Calculated properties

MoTeS (P2_1/m) | r2SCAN+D4 | exfoliation energy 18.2 meV/Å²
CoNi2H2 (Immm) | r2SCAN meta-GGA | magnetic moment 0.00 μB per atom
Al2Se3 (aluminum selenide) (Pnma) | r2SCAN+rVV10 | volume 25.8 Å³ per atom; vs lab value: Al2Se3 (Cc): volume = 24.63 Å³/atom (diffraction)
Na2ZrS3 (Imm2) | r2SCAN meta-GGA | formation energy -1.67 eV per atom
TiPdSb (F-43m) | r2SCAN meta-GGA | density 7.60 g/cm³ | energy above competing phases 79 meV/atom | cohesive energy 4.34 eV/atom | states at Fermi level 0.74 per eV per atom
LaCrS3 (Pnma) | DFT (PBE) | density 4.69 g/cm³ | energy above competing phases 27 meV/atom | cohesive energy 4.96 eV/atom; vs lab value: LaCrS3 (triclinic): density = 4.24 g/cm³ (single crystal, X-ray density)
LuFe4Ge2 (Pnnm) | DFT (PBE) | largest atomic moment 1.94 μB | magnetisation 0.00 T | size of the spin polarisation at Fermi level 0.0 % | lead of parallel spins over the best other order -24 meV per magnetic atom; vs lab value: ordered moment = 0.44 μB (orthorhombic low-temperature phase, powder, for Fe, neutron diffraction)
TlAuS (Pmma) | HSE06 hybrid DFT | theoretical band gap 0.23 eV
Tl2HfCl6 (thallium hafnium chloride) (Fm-3m) | HSE06 hybrid DFT | theoretical band gap 5.01 eV
CmFe2AsN (Cmcm) | r2SCAN meta-GGA | volume 14.7 Å³ per atom
Li3AgGe (P63mc) | r2SCAN+rVV10 | formation energy -0.26 eV per atom
ilmenite NaBiO3 (R-3) | r2SCAN meta-GGA | volume 14.3 Å³ per atom; vs lab value: volume = 14.31 Å³/atom (diffraction)
GaBr3 (gallium tribromide) (I222) | r2SCAN+D4 | formation energy -0.91 eV per atom; vs lab value: GaBr3 (phase not stated): formation enthalpy = -92.4 kcal/mol (298 K)
YCr(BO3)2 (R-3) | DFT (PBE) | largest atomic moment 2.43 μB | magnetisation 0.00 T | lead of parallel spins over the best other order -1 meV per magnetic atom
Co3Cr2F15 (Pnma), transition: Néel | r2SCAN+U fit to orders, Monte Carlo | Néel temperature by the fit to orders 254 K
Ti5In3 (P4/mmm) | r2SCAN meta-GGA | largest atomic moment 0.73 μB | magnetisation 0.00 T | size of the spin polarisation at Fermi level 0.0 %